Calculated properties

Within r2SCAN, monoclinic MgSb2Se2S2 in C2/m, no. 12 is found to have an average volume per atom of 28 A^3/atom. trigonal magnesium beryllium boride Mg6BeB2 in P31m, no. 157 was studied in PBEsol, where its average volume per atom equals 17 A^3/atom. LaB3 in C2/c was studied in revTPSS, where its average volume per atom equals 13 A^3/atom. Within HSE06+D3, trigonal tin tungsten sulfide Sn5W2S13 in P312, no. 149 is found to have an average volume per atom of 22 A^3/atom. Within r2SCAN+U, Nb3V5O20 in P1 is found to have an average volume per atom of 14 A^3/atom. monoclinic barium neodymium phosphide Ba2Nd7P6 in C2/m, no. 12 was studied in r2SCAN+rVV10, where its average volume per atom equals 31 A^3/atom. monoclinic strontium hafnium sulfide SrHf3S6 in C2/m, no. 12 was studied in r2SCAN+rVV10, where its average volume per atom equals 24 A^3/atom. Within r2SCAN, tetragonal ordered Cd0.5Zn0.5Ga in P4_2/mnm, no. 136 is found to have an average volume per atom of 20 A^3/atom. Within r2SCAN+rVV10, monoclinic iron ruthenium sulfide Fe3RuS8 in P2/m, no. 10 is found to have an average volume per atom of 14 A^3/atom. orthorhombic strontium thorium osmium boride SrThOs4B4 in F222, no. 22 was studied in r2SCAN, where its average volume per atom equals 15 A^3/atom. Within r2SCAN, monoclinic Al3Si9O3N13 in Pm, no. 6 is found to have an average volume per atom of 11 A^3/atom. tetragonal cobalt manganese oxide CoMn2O3 in P4_2/mmc, no. 131 was studied in r2SCAN+U, where its average volume per atom equals 16 A^3/atom. Within r2SCAN+U+rVV10, CsKFe2Si2O8 in P21 is found to have an average volume per atom of 15 A^3/atom. Within r2SCAN+rVV10, tetragonal AlAgGeSe4 in I-4, no. 82 is found to have an average volume per atom of 25 A^3/atom. Within r2SCAN+rVV10, tetragonal Al22CdSiSb24 in P-42m, no. 111 is found to have an average volume per atom of 29 A^3/atom. tetragonal barium oxide Ba9O8 in I4/mmm, no. 139 was studied in r2SCAN+rVV10, where its average volume per atom equals 22 A^3/atom. Within r2SCAN, orthorhombic SiTe2 in Pna2_1, no. 33 is found to have an average volume per atom of 34 A^3/atom. Within r2SCAN+rVV10, orthorhombic magnesium antimonide MgSb2 in Pna2_1, no. 33 is found to have an average volume per atom of 36 A^3/atom. Within r2SCAN+rVV10, orthorhombic La4O4TeSe in Cmmm, no. 65 is found to have an average volume per atom of 21 A^3/atom. K3LiBe2F8 in P-3m1 was studied in r2SCAN, where its average volume per atom equals 13 A^3/atom. Within r2SCAN+rVV10, rhombohedral ordered NaBa0.75Sr0.25TiTaO6 in R3m, no. 160 is found to have an average volume per atom of 12 A^3/atom. orthorhombic cesium silver vanadium selenide Cs2AgVSe4 in Fddd, no. 70 was studied in r2SCAN+rVV10, where its average volume per atom equals 33 A^3/atom. Experimentally, Zr3O (R-3c) has a volume of 17.83 Å³/atom (diffraction). Within r2SCAN, rhombohedral zirconium oxide Zr3O in R-3c, no. 167 is found to have an average volume per atom of 18 A^3/atom. hexagonal magnesium titanium tungsten nitride MgTi2WN4 in P6_3/mmc, no. 194 was studied in PBEsol, where its average volume per atom equals 10 A^3/atom.